formula  space group  system  theory  remark  highest zone-center phonon [cm-1]  measured
La2AgIn3  P3m1  at 3 GPa  HSE06 hybrid DFT  without LO-TO splitting  168  -
ZnRu2La2  Immm  -  r2SCAN meta-GGA  without LO-TO splitting  211  -
Ti3Sn  Pm-3m  +1% uniaxial strain along [111], other dimensions held  HSE06 hybrid DFT  without LO-TO splitting  260  -
Ag2AuIn  P4/mmm  -  PET-OMat-S (machine-learned potential)  without LO-TO splitting  135  -
Pb4SnSe4Te  R3m  -  r2SCAN+rVV10  without LO-TO splitting  153  -
Pt2WNb  Pmmm  -  DFT (PBEsol)  without LO-TO splitting  228  -
TeSe2  C2  -  vdW-DF  without LO-TO splitting  187  -
ZnTe  P6422  uniaxially strained by +2.25% along [0001]  HSE06 hybrid DFT  without LO-TO splitting  184  unstrained ZnTe (F-43m): highest zone-centre phonon = 176.8 cm⁻¹ (inelastic neutron scattering at room temperature)
Zn3BeTe4  I-42m  under biaxial strain of +2% in the (001) plane, other dimensions fixed  r2SCAN meta-GGA  without LO-TO splitting  399  -
SnLi2O3  Cmc21  -  DFT (PBEsol)  without LO-TO splitting  678  -
AlB4N5  I-4  at a pressure of 2 GPa  DFT (PBEsol)  without LO-TO splitting  1040  -
Hf2Pb  Cmcm  on the lattice of Ti2Pb  DFT (PBEsol)  without LO-TO splitting  206  -
Ga4SrO7  C2/c  uniaxially strained by +1.6% along [001]  DFT (PBEsol)  without LO-TO splitting  799  -
Sc2GeMoO8  I-4  -  PET-MAD-S 1.6 (machine-learned potential)  without LO-TO splitting  843  -
ZnCaLi2Sb2  P-4m2  -  PET-OMat-S (machine-learned potential)  without LO-TO splitting  329  -
ordered CdS0.5Te0.5  Pmn21  at a pressure of 0.5 GPa  PET-OMAD-S (machine-learned potential)  without LO-TO splitting  274  -